DFT results

Crystal, Symmetry, System, experiment, Method, Mean atomic volume [A^3/atom]
intermetallic FeSnPb, Ima2, no spin, -, HISS, 19.4
AlGaP2Te4Se4, P1, +0.5% uniaxial strain along [100], -, DFT-HSE06, 30.9
famatinite-type Cu3AsSe4, -, +1% biaxial strain in the (110) plane, -, DFT-PBEsol, 21.2
InSb, Pmna, -1.5% uniaxial strain along [001], unstrained InSb (F-43m): volume = 33.85 Å³/atom (diffraction), DFT-HSE06, 27.9
barium bismuth oxide Ba3Bi2O7, I4/mmm, +2% biaxial strain in the (001) plane, -, DFT-r2SCAN, 18.2
intermetallic MgAu2Ga, Fm-3m, +2.4% biaxial strain in the (001) plane, "unstrained MgAu2Ga (P63/mmc): volume = 17.91 Å³/atom (297 K, diffraction)", DFT-PBEsol, 16.9
intermetallic Cu5Al2, I4/mmm, at 2.5 GPa, -, DFT-PBEsol, 12.0
ordered Sr0.2Ca0.8O, C2/m, -, -, MACE-MPA-0 (machine-learned potential), 14.8
barium vanadium oxide Ba3V2O7, I4/mmm, spins ferromagnetic, -, DFT-r2SCAN, 13.8
CrMn3Ni2, Amm2, +0.8% biaxial strain in the (001) plane, -, PET-OMAD-S (machine-learned potential), 10.5
lanthanum zirconium oxide La2ZrO2, I4/mmm, -, -, r²SCAN+SOC, 25.9
potassium tungsten oxide K4WO5, I4, -, -, DFT-HSE06, 18.1
tetradymite-type Sb2SeTe2, -, -2% biaxial strain in the (11-20) plane, "unstrained Sb2SeTe2 (R-3m): volume = 30.32 Å³/atom (302 K, diffraction)", rev-vdW-DF2, 30.0
Mg2HgZnS4, Cm, -1.5% biaxial strain in the (010) plane, -, DFT-HSE06, 22.3
WGe2, I4/mmm, -2.4% biaxial strain in the (110) plane, -, MACE-MPA-0 (machine-learned potential), 14.9
intermetallic FeCoPd6, P4/mmm, at 7.5 GPa, -, MACE-MPA-0 (machine-learned potential), 14.1
sodium silver thallium sulfide Na2AgTl3S6, C2/m, +0.75% biaxial strain in the (001) plane, -, PET-MAD-S 1.6 (machine-learned potential), 21.9
AgInZnGeTe4, I-4, -, -, DFT-r2SCAN, 33.6
CaSiF6, R-3, -, -, optPBE-vdW, 13.2
MgAg2GeSe4, Ama2, -, -, DFT-HSE06, 26.1
tantalum germanide Ta8Ge, I4/mmm, -, -, HISS, 17.7
FeCoPt5, R3m, +0.5% uniaxial strain along [0001], -, EAM (force field), 13.8
intermetallic Ni2CuSn, Fm-3m, +2% uniaxial strain along [110], unstrained Ni2CuSn (Fm-3m): volume = 13.05 Å³/atom (diffraction), PET-OMat-S (machine-learned potential), 13.3
intermetallic RhCuPt3, I4mm, -, -, BEEF-vdW, 15.1
In2AlP3, C2/m, -, -, PET-OMAD-S (machine-learned potential), 19.2
CuP2MoSe6, C2/c, -, -, r²SCAN+rVV10, 22.8
Si3GeC6, Cm, +1.2% uniaxial strain along [100], -, DFT-PBEsol, 9.9
titanium niobium nitride Ti3Nb4N7, R-3m, at 6 GPa, -, DFT-r2SCAN, 10.0
XeN2O4F2, P-1, -, -, rVV10, 15.7
intermetallic Au3Cu2, R-3m, -, -, r²SCAN+SOC, 15.3
ordered Cd0.5Zn0.5Te, Pna21, -, -, Stillinger-Weber (force field), 31.1
Pb6S2SeTe3, C2/m, -, -, DFT-PBEsol, 29.8